crystal & symmetry & system & method & remark & result & observed \\
\hline
monoclinic ZrHfCu4Se6 & Pm & uniaxially strained by -0.8% along [010] & vdW-DF-cx & - & calculated Eg^dir 0.337 eV & - \\
monoclinic Ga2Hf7O6 & C2/m & - & r2SCAN meta-GGA & - & mean distance between the Hf site and its first-shell neighbors 2.202 angstrom & - \\
cubic Fe7Co & Fm-3m & - & optB86b-vdW & doubtful: it includes the strain energy of another functional's geometry & enthalpy of formation 0.2 eV atom⁻¹ & - \\
orthorhombic SnSi5 & C222 & with the lattice vectors of GeSi5 & PBEsol0 & - & calculated energy gap 1.3 eV & - \\
orthorhombic Al6W2Nb & C222 & - & GGA-PBEsol & - & calculated energy gap 0.0 eV & - \\
Ca3Ga3Si2SbO14 & P321 & - & SevenNet-l3i5 (machine-learned potential) & - & average volume per atom 13 Å³/atom & - \\
trigonal In3Ni2 & P-3m1 & - & r2SCAN meta-GGA & - & average volume per atom 18 Å³/atom & volume = 17.65 Å³/atom (diffraction) \\
monoclinic C8H6Te2 & P21/c & under 2 GPa pressure & HSE06+D3 & - & electron effective mass 1.53 mₑ & - \\
vacancy-ordered double perovskite cesium hexabromotellurate & - & - & r2SCAN meta-GGA & - & static relative permittivity 7 & - \\
CsTiS2 & R3m & - & r2SCAN meta-GGA & - & c33 124.8 GPa; c44 29.56 GPa; max. atomic spin moment ms 0.843 Bohr magnetons; ν (Hill average) 0.223; polycrystalline longitudinal sound velocity 4.529 km s⁻¹; isotropic aggregate VS 2.704 km s⁻¹ & - \\
orthorhombic VTaHf2Si4 & Pmm2 & - & r2SCAN meta-GGA & - & enthalpy of formation -0.3 eV atom⁻¹ & - \\
monoclinic InCuCoSb & P2/m & uniaxially strained by -0.8% along [010] & r2SCAN meta-GGA & - & maximum first-shell bond length around copper 2.702 angstrom; average strain perpendicular to the loading direction 0.245 % & - \\
rhombohedral PbGaAlBr6 & R3 & ε = +1% along [11-20], all other strain components zero & r2SCAN+D3(BJ) & - & calculated Eg^dir 3.178 eV & - \\
trigonal GaSiO3 & P-31m & - & HSE06 hybrid DFT & - & calculated energy gap 5.4 eV & - \\
hexagonal AlTaHf & P63/mmc & - & MACE-MPA-0 (machine-learned potential) & - & enthalpy of formation -0.2 eV atom⁻¹ & - \\
cubic thallium manganese trifluoride & Pm-3m & - & TASK & - & max. atomic spin moment ms 4.674 Bohr magnetons & ordered moment = 4.9 μB (for Mn, neutron powder diffraction) \\
orthorhombic PbCdAs2 & Ama2 & - & GAM & - & average volume per atom 33 Å³/atom & - \\
orthorhombic MoTi3Si4 & Pmmm & - & rSCAN & - & calculated energy gap 0.0 eV & - \\
KHF2 & R-3m & - & HSE06 hybrid DFT & - & calculated Eg^dir 8.668 eV & - \\
orthorhombic SnNiPt3Pd3 & Amm2 & - & r2SCAN meta-GGA & - & average volume per atom 15 Å³/atom & - \\
monoclinic C3H6CrN2O6 & P21/m & under 0.5 GPa pressure & r2SCAN+rVV10 & - & average volume per atom 10 Å³/atom & - \\
monoclinic AuSrS2 & C2/m & - & r2SCAN meta-GGA & - & enthalpy of formation -1.3 eV atom⁻¹ & - \\
orthorhombic ZnCdTe2 & Pna21 & uniaxially strained by -2.4% along [001] & mBJ & - & hole effective mass mh* harmonically averaged over directions 0.336 mₑ & - \\
monoclinic TlLa2NaSe4 & P2/m & - & HSE06 hybrid DFT & doubtful & electron effective mass 0.63 mₑ & - \\
trigonal In6N4PAs & P3m1 & - & OFR2 & - & enthalpy of formation 0.0 eV atom⁻¹ & - \\
tetragonal SnAu5Mg & P4/mmm & - & LAK & doubtful: it includes the strain energy of another functional's geometry & enthalpy of formation -0.1 eV atom⁻¹ & - \\
B2 cobalt monosilicide & - & ferromagnetic configuration & DFT-LDA & - & N(E) within ~0.4 eV of EF 0.700 states/eV per atom; spin polarization P close to the Fermi level -35.69 %; max. atomic spin moment ms 0.504 Bohr magnetons & - \\
rhombohedral Pb4Mg3S3Se4 & R3m & - & SevenNet-0 (machine-learned potential) & - & average volume per atom 25 Å³/atom & - \\
trigonal TaHfSe4 & P-3m1 & - & HSE06+D3(BJ) & - & calculated energy gap 0.0 eV & - \\
cubic barium fluorozirconate & Fm-3m & (110) biaxial strain, ε = -0.75% & GGA-PBEsol & - & median energy of optical transitions 11.59 eV; elastic strain energy 0.848 meV/atom; avg. in-plane stress (+ = tension) -0.518 GPa & - \\
triclinic C4H8N10O8 & P-1 & (001) biaxial strain, ε = -1.5% & PET-OMAD-S+D3(BJ) (machine-learned potential) & - & average volume per atom 10 Å³/atom & unstrained C4H8N10O8 (P-1): volume = 9.79 Å³/atom (296 K, diffraction) \\
Cu4AlGa2BS8 & C2 & -0.5% biaxial strain in the (001) plane & HSE06 hybrid DFT & - & average volume per atom 17 Å³/atom & - \\